Computed values

lanthanum tantalum oxynitride (Pna2<sub>1</sub>) by DFT (PBE) -> calculated smallest direct gap 1.29 eV [observed: LaTaON2 (alloy, Imma): band gap 2.0 eV (optical measurement)]
alpha-cadmium orthotellurate by DFT (r2SCAN) -> calculated smallest direct gap 1.37 eV
CsScTe<sub>2</sub> (I-42d) by HSEsol -> calculated smallest direct gap 2.92 eV, crystal density 4.09 g/cm3
CsAuHfSe<sub>2</sub>S (Cmcm), without spin polarization by DFT (r2SCAN) -> calculated smallest direct gap 0.76 eV
sodium tetrathiostannate (P-42<sub>1</sub>c) by r²SCANh -> calculated smallest direct gap 3.28 eV, calculated fundamental gap including spin–orbit effects 3.28 eV, crystal density 2.65 g/cm3, ΔE vs. competing phases -33 meV atom⁻¹ [observed: density 2.64 g/cm³ (tetragonal, directly measured); Na4SnS4 (tetragonal, second modification): band gap 3.25 eV]
Sr<sub>3</sub>Br<sub>2</sub>F<sub>4</sub> (I4/mmm) by hybrid DFT (HSE06) -> calculated smallest direct gap 6.28 eV, crystal density 4.51 g/cm3, ΔE vs. competing phases 3 meV atom⁻¹
pentalithium gallate (Pmmn) by DFT (r2SCAN) -> calculated smallest direct gap 4.70 eV
K<sub>2</sub>LiLaBi<sub>2</sub> (P-4m2) by hybrid DFT (HSE06) -> calculated smallest direct gap 1.47 eV
Ta2VO6 (P42/mnm) by r²SCAN+U -> calculated smallest direct gap 0.87 eV
BiPoF (P3m1) by hybrid DFT (HSE06) -> calculated smallest direct gap 0.87 eV
PbHfO3 (Pnma) by hybrid DFT (HSE06) -> calculated smallest direct gap 3.45 eV [observed: PbHfO3 (perovskite, Pbam): band gap 3.4 eV (optical measurement)]
NaAlS<sub>2</sub> (Pna2<sub>1</sub>) by r²SCANh -> calculated smallest direct gap 5.09 eV, crystal density 2.08 g/cm3, ΔE vs. competing phases 7 meV atom⁻¹
Li2CuN (P6/mmm) by hybrid DFT (HSE06) -> calculated smallest direct gap 1.10 eV
niobium dioxide chloride (Cmcm) by r²SCAN+rVV10 -> calculated smallest direct gap 1.87 eV
TaMoCl<sub>7</sub> (P4<sub>2</sub>/mmc) by r²SCAN+U -> calculated smallest direct gap 0.63 eV
davemaoite (calcium metasilicate) (Pm-3m) by hybrid DFT (HSE06) -> calculated smallest direct gap 6.93 eV
BiSbBr<sub>2</sub> (C2/m) by HSEsol -> calculated smallest direct gap 1.29 eV, crystal density 5.88 g/cm3
Lu(OH)<sub>2</sub>Br (P2<sub>1</sub>/m) by hybrid DFT (HSE06) -> calculated smallest direct gap 5.37 eV
ferric sulfide (Cc) by DFT (r2SCAN) -> calculated smallest direct gap 1.03 eV
lithium cobalt phosphate (Pna2<sub>1</sub>) by r²SCAN+U -> calculated smallest direct gap 4.19 eV [observed: LiCoPO4 (Pnma): optical gap 4.6 eV (powder, main absorption edge in diffuse reflectance)]
HoCuF<sub>4</sub> (Cmmm) by r²SCAN+rVV10 (remark: 4f levels left out) -> calculated smallest direct gap 2.99 eV
BaBi2O6 (P-31m) by hybrid DFT (HSE06) -> calculated smallest direct gap 2.89 eV [observed: band gap 2.6 eV (powder, 295 K, diffuse reflectance)]
selenium (R-3) by DFT (PBE) -> calculated smallest direct gap 1.65 eV [observed: Se (P3221): smallest direct gap 1.95 eV (at an unstated temperature)]
InAlP<sub>2</sub> (P-4m2) by r²SCANh -> calculated smallest direct gap 2.60 eV, crystal density 3.70 g/cm3, ΔE vs. competing phases 15 meV atom⁻¹ [observed: In0.5Al0.5P (zincblende random alloy, F-43m): smallest direct gap 2.6 eV (film, low-temperature optical absorption)]